Calculated properties

With HSE06@PBE, we obtain for the alpha-Ga2O3(10-11) surface [R-3c, No. 167] (film 4.2 angstroms in thickness) a computed direct gap Eg,dir of 3.943 eV. Experimentally, bulk Ga2O3 (α (corundum), R-3c) has a smallest direct gap of 5.3 eV. Calculations on MgVAsO6 [Cm, No. 8] with PET-OMat-S (machine-learned potential) yield a mean atomic volume of 13.2 Å³/atom. Calculations on an ultrathin sheet of litharge (PbO) (1L nanosheet) with rev-vdW-DF2 yield a mean nearest-neighbour distance of 2.336 Å, a thickness between the outermost atoms of 2.424 Å and a lattice parameter a of 3.995 Å. With DFT-PBE, we obtain for Ta4As3P [C2, No. 5] a shear modulus (VRH average) of 105.0 GPa, a Hill-averaged Young's modulus of 264.3 GPa, a maximum zone-centre vibrational frequency of the computational cell of 355.0 cm-1, an enthalpy of mixing ΔH_mix from the I41md end members TaAs and TaP of 11.57 meV/atom, a Hill-averaged Poisson ratio of 0.259 and a longitudinal acoustic velocity (polycrystalline average) of 5.218 km s⁻¹. Calculations on Bi substituting for Ge in Si2GeSn [P-4m2] (1 in 8) with SCAN yield a computed HOMO-LUMO energy gap ΔEHL of 0.000 eV. Calculations on LaZnPt4 [Cmmm, No. 65] with SevenNet-l3i5 (machine-learned potential) (remark: doubtful: the cell and its end members may not have kept one structure) yield an enthalpy of mixing ΔH_mix from the P6/mmm end members LaZn5 and LaPt5 of -130.9 meV/atom. Calculations on a neutral Cl vacancy in CsCl [Cmmm] (under -3% of biaxial strain in the (110) plane, 32-atom cell, Cl-rich) with DFT (LDA) yield an energy of formation of 4.84 eV. With DFT-PBEsol, we obtain for a neutral Cu-on-Sn antisite (Cu_Sn) (next to 3 Au and 3 Cu) in AuCuSn2 [P-6m2, No. 187] (cell size N_atoms = 32) a density of states N(E) averaged over approximately EF ± 0.4 eV of 0.363 states/eV per atom. With DFT-PBE, we obtain for the CoCuAl2(010) surface [Pmn21, No. 31] (film 9.4 angstroms in thickness) a computed E_gap of 0.00 eV. With optB88-vdW, we obtain for Sn4S5Se3 [P3m1, No. 156] a computed largest spacing between adjacent energy levels near the Fermi level of 0.533 eV and a computed HOMO-LUMO energy gap ΔEHL of 0.533 eV. In experiments on SnS1.25Se0.75 (alloy, P-3m1), the optical gap is 1.71 eV (300 K, piezoreflectance). Calculations on the ZnO(110) surface [F-43m, No. 216] (film 6.5 angstroms in thickness) with HSE06@PBE yield an ionization energy of 7.52 eV. As measured, ZnO (P63mc) has an ionisation energy of 7.82 eV (photoemission threshold). With rev-vdW-DF2, we obtain for an ultrathin sheet of Ge2SSe [Pmc21, No. 26] (1L nanosheet) an ionization energy of 4.79 eV. In the lab, Ge2SSe (alloy, Pnma) shows an ionisation energy of 5.6 eV (XPS). With PBE+U, we obtain for Mn2CoZnF8 [P2/m, No. 10] (remark: doubtful: it includes the strain energy of another functional's geometry) an enthalpy of mixing ΔH_mix from the P2/m end members Co3ZnF8 and Mn3ZnF8 of 1.953 meV/atom. Calculations on the HfNbO4(001) surface [P21/c, No. 14] (film 8.0 angstroms in thickness) with DFT-PBE yield a surface formation energy of 1.27 J/m². With rev-vdW-DF2, we obtain for an ultrathin sheet of Mo2S3Se [P21/m, No. 11] (1L nanosheet) (remark: doubtful) an electron affinity of 4.50 eV. With DFT-PBEsol, we obtain for the Sr2Ge(010) surface [Pnma, No. 62] (film 7.7 angstroms in thickness) a computed E_gap of 0.00 eV. Calculations on the (110) surface of zinc-blende AlP [F-43m] (5.8 Å film) with DFT-PBEsol yield an electron affinity of 5.26 eV. With DFT-PBE, we obtain for the zinc-blende AlN(110) surface (film 6.2 angstroms in thickness) an ionization energy of 5.73 eV. When AlN (P63mc) is measured, the ionisation energy is 9.5 eV (air-exposed epitaxial film, unchanged after sputter and anneal, synchrotron ARUPS). Calculations on CaCdZn2Br8 [P-1] with PBE+D3(BJ) yield a mean atomic volume of 27.7 Å³/atom. Calculations on the (110) surface of Ti2GaAl [Pmmm] (4.6 Å film) with DFT-PBE yield a surface formation energy of 1.67 J/m². With DFT-PBEsol, we obtain for the Al6AsP2Sb3(010) surface [Cm, No. 8] (film 6.2 angstroms in thickness) (remark: doubtful) a WF of 5.06 eV. Calculations on the Ga2AlAs3(010) surface [Imm2, No. 44] (film 6.0 angstroms in thickness) with PBE+D3(BJ) yield an electron affinity of 4.93 eV. With DFT-r2SCAN, we obtain for Ga4AlIn3O12 [R3, No. 146] (remark: doubtful: it includes the strain energy of another functional's geometry) an enthalpy of mixing ΔH_mix from the R-3 end members GaAlO3 and GaInO3 of 27.78 meV/atom. With DFT-PBE, we obtain for Mg5ZnO6 [C2/m, No. 12] a mean atomic volume of 9.7 Å³/atom. Calculations on Tl3TaSe4 [I-43m] with DFT-PBE yield a computed E_gap of 2.26 eV. Calculations on the SrCa3O4(010) surface [C2/m, No. 12] (film 6.9 angstroms in thickness) with HSE06@PBE yield an ionization energy of 4.76 eV. With HSE06@PBE, we obtain for the rutile-type SiO2(100) surface (film 8.4 angstroms in thickness) a computed E_gap of 6.68 eV. When bulk SiO2 (P42/mnm) is measured, the optical gap is 8.75 eV (single crystal, 290 K, optical absorption threshold). Calculations on FeMoAs2 [Pmn21] with DFT-PBE yield a mean atomic volume of 15.4 Å³/atom. Calculations on the InGaS3(010) surface [Cc, No. 9] (film 10.0 angstroms in thickness) with HSE06@PBE yield an ionization energy of 6.22 eV. Calculations on Hf2Si3GeN8 [Cm] with PBE0@PBE yield a computed E_gap of 3.65 eV. Calculations on Ti substituting for Ta (Ti_Ta) in TaWMo [I4mm, No. 107] (1 out of 9) with r2SCAN+SOC yield a density of states N(E) averaged over approximately EF ± 0.4 eV of 0.444 states/eV per atom. Calculations on the (110) facet of zircon (ZrSiO4) (film 4.7 angstroms in thickness) with DFT-r2SCAN yield a mean nearest-neighbour distance of 1.724 Å, a film thickness measured between the outermost atomic centers of 4.228 Å and a minimum interatomic distance of 1.636 Å.